[DFT-HSE06] ZrSnS4 (P2/m), sheet, 1 layer: calculated Eg = 1.09 eV
[optB86b-vdW] LaCu2Ni3 (#191): DOS within ~0.4 eV of EF = 0.640 states/eV per atom, mixing enthalpy with respect to P6/mmm LaNi5 and P6/mmm LaCu5 = -33.60 meV per atom
[DFT-PBEsol] CoNiGeSi (#26), (010) surface, 17.5 Å thick film: ⟨dNN⟩ = 2.271 angstrom, z_max − z_min of the slab's atomic positions = 16.17 angstrom, shortest interatomic distance = 2.218 angstrom
[DFT-PBEsol] Au5CuSn6 (#148): ΔEf = -0.18 eV per atom
[HSE06@PBE] TeO2 (P43212), (001) surface, 9.3 Å film: calculated smallest direct gap = 4.036 eV; vs experiment: bulk TeO2 (alpha-TeO2 (paratellurite), P41212): smallest direct gap = 3.79 eV (powder, diffuse reflectance spectroscopy)
[DFT-r2SCAN] NiSbSe (P213), (001) surface, 6.0 Å film: workfunction = 4.64 eV
[DFT-PBE] TiPtSi2 (Pmc21): minimum optical phonon frequency ω_min at the Γ point (imaginary modes negative) = 60.80 cm^-1
[SevenNet-l3i5+D3(BJ) (machine-learned potential)] Sc2InGaO6 (R3): average volume per atom = 11.6 Å3/atom
[r2SCAN+SOC] Hf3ZrTi2N6 (P-1), neutral Ti-on-Hf antisite (site 1 of 2), 24-atom cell, from the pure elements (remark: doubtful: it includes the strain energy of another functional's geometry): formation energy = 0.02 eV
[LAK] HfIr3 (#221), yttrium-for-hafnium substitution, site fraction 1/8 (remark: doubtful: it includes the strain energy of another functional's geometry): substitution energy = 1.81 eV
[DFT (LDA)] willemite-II Si3N4 (I-43d), Ga substituting for Si, 1 in 12: net μ_spin per cell = 1 Bohr magnetons, largest on-site spin moment = 0.107 Bohr magnetons
[DFT (LDA)] tantalum diselenide, chlorine-for-selenium substitution in a sheet, 12.5% Cl-doped: DOS within ~0.4 eV of EF = 0.492 states/eV per atom
[revPBE] nickel, (001) surface, 5.2 Å thick film: DOS within ~0.2 eV of EF = 1.611 states/eV per atom, spin polarization near the Fermi level = -79.11 %, largest on-site spin moment = 0.782 Bohr magnetons
[DFT (LDA)] Pt2STe (R3m), sheet, 2 layers: DOS within ~0.2 eV of EF = 0.516 states/eV per atom
[RPBE+D3] ordered Sn0.5Si0.5O2 (#14), (010) surface, 6.8 Å thick film: CBM depth below vacuum = 5.48 eV
[DFT-r2SCAN] Sn2PbSi (P21/m), Ga substituting for Pb, 1 in 8: substitution energy = -0.39 eV
[DFT-PBE] Ta2AsP (P-6m2), (11-20) surface, 6.7 Å film (remark: doubtful): DOS within ~0.2 eV of EF = 0.235 states/eV per atom
[DFT-PBE] PdPtF6 (#148), (11-20) surface, 5.3 Å thick film: ⟨dNN⟩ = 1.929 angstrom, z_max − z_min of the slab's atomic positions = 4.937 angstrom, shortest interatomic distance = 1.873 angstrom
[DFT (LDA)] GeSi2C2Sn (P3m1), neutral Ge vacancy, 24-atom cell, from the pure elements (remark: doubtful: it includes the strain energy of another functional's geometry): formation energy = 1.22 eV
[DFT-r2SCAN] ordered Cd0.5Zn0.5S0.5Se0.5 (#156), chlorine-for-selenium substitution, site fraction 1/9: substitution energy = 0.55 eV
[DFT-PBE] ordered LiTa0.5Nb0.5O3 (#38), (010) surface, 13.3 Å thick film: CBM depth below vacuum = 4.30 eV
[GW (G0W0 from PBE)] yttrium orthoaluminate (#167): calculated Eg = 7.06 eV
[DFT (LDA)] In2GaPAs2 (P3m1), Pb substituting for In (next to 3 As and 1 P), 1 in 8 (remark: doubtful: it includes the strain energy of another functional's geometry): substitution energy = 1.25 eV
[DFT-PBE] VN (P63/mmc), Mn substituting for V, 1 in 18 (remark: doubtful): a = 2.749 angstrom, cell length c = 5.276 angstrom, average distance from the dopant site to its 6 nearest neighbors = 2.057 angstrom, per-atom volume change ΔV/V0 = -0.533 %
[RPBE] ordered TlIn0.5Ga0.5Se2 (#121): electron effective mass m* = 0.39 m₀
[DFT-r2SCAN] Y2STe2 (Amm2): bulk modulus B0 = 51 GPa
[DFT-PBE] ordered CdTe0.75Se0.125S0.125 (#216): electron effective mass m* = 0.05 m₀
[DFT (LDA)] gamma-GaSe (R3m), sheet, 1 layer: CBM depth below vacuum = 4.18 eV; vs experiment: GaSe (phase not stated): electron affinity = 3.35 eV
[DFT-PBEsol] molybdenum disulphide, phosphorus-for-sulfur substitution in a sheet, 7.14% P-doped: workfunction = 5.87 eV
[DFT-PBE] ordered Sc0.5In0.5N (#156), oxygen-for-nitrogen substitution (next to 3 In and 1 Sc), (0001)-oriented, in-plane biaxial strain of +3.6%, 1 of 18 sites doped: a = 3.694 angstrom, average distance from the dopant site to its 4 nearest neighbors = 2.232 angstrom, per-atom volume change ΔV/V0 = 0.768 %
[DFT-r2SCAN] vanadium(III) oxybromide, chlorine-for-oxygen substitution in a sheet, 25% Cl-doped: DOS within ~0.4 eV of EF = 0.282 states/eV per atom, spin polarization near the Fermi level = 99.99 %, net μ_spin per cell = 9 Bohr magnetons, largest on-site spin moment = 1.861 Bohr magnetons
[GFN1-xTB (tight binding)] Nb2W2SSe7 (P3m1): DOS within ~0.4 eV of EF = 0.582 states/eV per atom